Crystal & Symmetry & Case & Method & Remark & Result & measured \\
\hline
Ge$_{2}$MoSi$_{4}$Ti$_{2}$ & #21 & +0.75% biaxial strain parallel to (100) & r²SCAN & - & electronic DOS in a window of about ±0.2 eV centered on the Fermi energy 0.293 states/eV per atom; ΔE vs. the undeformed cell 2.006 meV atom⁻¹; average of the two in-plane principal stresses (tension taken as positive) 2.979 GPa & - \\
ScGeNO2 & Imma & - & MACE-MPA-0 (machine-learned potential) & - & ΔH$_{f}$ -1.77 eV atom⁻¹ & - \\
CrNb$_{2}$TaW$_{4}$ & #166 & - & MACE-MPA-0 (machine-learned potential) & without LO-TO splitting & highest-frequency Γ mode without LO–TO splitting 250 1/cm & - \\
ordered In$_{0.2}$Sc$_{0.8}$N & #87 & +0.75% biaxial strain parallel to (001) & r²SCAN & - & a-axis length 7.241 Å; length of lattice vector c 4.514 Å; density 5.117 g cm⁻³; average nearest-neighbor distance 2.224 Å; d$_{min}$(In–first shell) 2.257 Å; longest In–neighbour distance in the first coordination sphere 2.364 Å & - \\
Ce$_{2}$LaOSn & #123 & - & SevenNet-0 (machine-learned potential) & without LO-TO splitting & highest-frequency Γ mode without LO–TO splitting 199 1/cm & - \\
Co$_{2}$Pt$_{2}$Rh & #12 & - & r²SCAN & - & total magnetic moment per atom 1.15 μ_B/atom & - \\
Ca4H6BrCl & C2/m & +3% uniaxial strain along [010], other dimensions held & HSE & - & calculated energy band gap 2.66 eV & - \\
FeV & #129 & - & r²SCAN & doubtful & ΔH$_{f}$ -0.11 eV atom⁻¹ & - \\
Ta & #223 & - & HSEsol & - & calculated energy band gap 0.00 eV & Ta (Im-3m): band gap = 0 eV (a metal, no gap) \\
IrCoPbO6 & P-31c & - & GGA-PBEsol & - & V/N 12.1 A^3/atom & - \\
N$_{2}$SSeTeY$_{4}$ & #2 & P$\bar{1}$ ordering, 80% unlike pairs & LDA & - & orientationally averaged effective hole mass (harmonic average) 0.446 m₀ & - \\
AuSb$_{2}$Si$_{4}$ & #12 & +2% biaxial strain parallel to (001) & GGA-PBEsol & - & electronic DOS in a window of about ±0.2 eV centered on the Fermi energy 0.420 states/eV per atom; ΔE vs. the undeformed cell 8.209 meV atom⁻¹; average of the two in-plane principal stresses (tension taken as positive) 2.873 GPa & - \\